[PBEsol] CuCNSe in R3m: hole mass (harmonic mean over directions) = 0.472 m_e, shear modulus (Hill average) = 14.92 GPa, Young's modulus (Hill average) = 40.54 GPa, elastic constant C11 = 53.42 GPa, elastic constant C12 = 31.00 GPa
[r2SCAN+D3(BJ)] Sc2CF2 in P-3m1 (remark: without LO-TO splitting): top optical phonon = 664 cm⁻¹
[PET-OMat-S (machine-learned potential)] HfAuIn in F-43m, -1% biaxial strain in the (001) plane: energy relative to the unstrained cell = 2.331 meV/atom, mean in-plane stress, positive in tension = -1.658 GPa
[LDA] intermetallic Mg2RuGa3 in R-3m: calculated band gap = 0.00 eV
[HSE06] intermetallic RuLiZn2 in Fm-3m: bulk modulus = 115 GPa
[LDA] lithium gallium sulfide (LiGaS2) in I-42d: energy of formation = -1.11 eV per atom
[PET-OMAD-S (machine-learned potential)] defect chalcopyrite CdAl2Te4 in I-4 (remark: without LO-TO splitting): top optical phonon = 332 cm⁻¹
[r2SCANh] CdIn2TeSSe2 in P1: calculated band gap = 1.85 eV
[r2SCAN] Sr2AsBr in C2/m: volume = 33.2 Å³ per atom
[HSE06] intermetallic ScCu4Cd in F-43m: bulk modulus = 107 GPa
[HISS] titanium oxide (TiO2) in Pna21: calculated smallest direct gap = 5.769 eV [experiment: TiO2 (anatase, I41/amd): smallest direct gap 3.98 eV (experiment quoted from earlier work)]
[evGW0@r2SCAN] indium aluminum nitride (In3AlN4) in Pm: calculated band gap = 1.07 eV
[PBEsol] ScTaP2 in R-3m: bulk modulus = 146 GPa
[CHGNet 0.3.0 (machine-learned potential)] tin hafnium oxide (Sn2HfO4) in P42/mbc: shear modulus (Hill average) = 16.46 GPa, Young's modulus (Hill average) = 42.57 GPa, elastic constant C11 = 41.56 GPa, elastic constant C12 = 31.89 GPa, elastic constant C13 = 19.20 GPa, elastic constant C33 = 93.96 GPa
[r2SCAN] anti-rutile Ti2N: energy of formation = -1.47 eV per atom [experiment: formation enthalpy -397.4 kJ/mol, or -1.373 eV/atom (handbook value quoted as experimental)]
[PET-MAD-S 1.6 (machine-learned potential)] calcium nitride (CaN6) in Fddd: volume = 13.2 Å³ per atom
[r2SCAN+D3(BJ)] 3R-TaS2 in R3m, -2% biaxial strain in the (0001) plane: density of states within about 0.2 eV of the Fermi level = 0.709 states/eV per atom, mean Fermi velocity = 2.836 10⁵ m/s, energy relative to the unstrained cell = 14.21 meV/atom, mean in-plane stress, positive in tension = -6.076 GPa
[WC] HfSSe in P3m1, -1.6% equibiaxial strain in (0001) (remark: doubtful: the gap is so narrow that the bands may be crossed or inverted): calculated smallest direct gap = 0.929 eV
[SCAN] intermetallic MoAgGa2 in P4/mmm: volume = 15.2 Å³ per atom
[HSE06] Cs2Sn2Br5I in Amm2: calculated band gap = 1.35 eV [experiment: Cs2Sn2Br5I (alloy, Pm-3m): band gap 1.71 eV (diffuse reflectance)]
[PBEsol] indium gallium aluminum arsenide (In3GaAl3As7) in R3m: elastic constant C33 = 125.1 GPa, elastic constant C44 = 29.03 GPa, Poisson's ratio (Hill average) = 0.278, Vickers hardness (empirical estimate) = 5.013 GPa, longitudinal speed of sound in a polycrystal = 4.724 km/s, transverse speed of sound in a polycrystal = 2.621 km/s
[WC] intermetallic MgNiCuZn in F-43m: density of states within about 0.2 eV of the Fermi level = 0.411 states/eV per atom, mean Fermi velocity = 7.951 10⁵ m/s
[r2SCAN+D3(BJ)-ATM] Y3Ir2Cu in P4/mmm: volume = 20.1 Å³ per atom
[r2SCAN-L] ScZrSi4 in F-43m: density of states within about 0.2 eV of the Fermi level = 0.694 states/eV per atom